PbO2 (Pnma), W substituting for Pb, 1 in 8; DFT (PBEsol); substitution energy: -5.48 eV
(101)-oriented Al1 Mo4 Nb5 surface (P4/mmm), 9.5 Å film; r2SCAN+SOC; work function: 3.74 eV
Cl3 Co1 (C2/m); rVV10; mean electron effective mass: 1.81 electron masses
Ge1 Sb2 Te4 (R3m), Te-site Cl (ClTe) (next to 6 Sb), 1 in 28; optB88-vdW; calculated widest gap near the Fermi level: 0.267 eV; calculated gap between filled and empty levels: 0.000 eV
alpha-Zr₂N₂S; HSE06 hybrid DFT; calculated band gap: 1.41 eV [measured: Zr2N2S (P63/mmc): optical gap 2.9 eV (film, nanostructure, 99 nm, ellipsometry)]
C5 Ti8 (R3̄m), Ti-site Pt (PtTi) (3-fold site), 1 in 16; HSE06 hybrid DFT; density of states within about 0.4 eV of the Fermi level: 0.371 states/eV per atom
Ba3 In4 Ir4 (I4̄2m), neutral N interstitial (Nᵢ), 33-atom cell, from the pure elements; BEEF-vdW (remark: doubtful: it includes the strain energy of another functional's geometry); formation energy: 0.68 eV
LiCaAlN2 (P21/c), Bi substituting for Ca, 1 in 8; HSE06 hybrid DFT; calculated widest gap near the Fermi level: 1.616 eV; calculated gap between filled and empty levels: 1.075 eV; net spin moment of the cell: 1 μB; largest spin moment on one atom: 0.119 μB
Pd1 Pt1 Sc2 (P4/mmm), neutral Pd-on-Pt antisite (PdPt), 32-atom cell; HSE06 hybrid DFT; density of states within about 0.4 eV of the Fermi level: 0.482 states/eV per atom
Al2 C2 Cr1 Ta3 (P3m1); TPSS; density of states within about 0.4 eV of the Fermi level: 0.457 states/eV per atom
(010)-oriented Ge1 Ni1 V1 surface (Pnma), 7.2 Å film; DFT (PBEsol); surface energy: 2.41 J/m²
(100)-oriented ordered InP₀.₆As₀.₄ surface (C2), 18.8 Å film; rSCAN; ionization potential: 4.63 eV